Formula  Symmetry  System  Method  Result  observed
monoclinic Ta₅NbC₆  C2/m, #12  +1.6% [100] uniaxial strain  GGA-PBEsol  density of states N(E) averaged over approximately E_F ± 0.4 eV 0.317 states/eV per atom; E_strain 3.975 meV per atom; σ (uniaxial, tension positive) 7.517 GPa  -
rock-salt LaSe  -  -  GGA-PBE  bulk modulus B 70 GPa  bulk modulus 74 GPa (powder, synchrotron X-ray diffraction in a diamond anvil cell)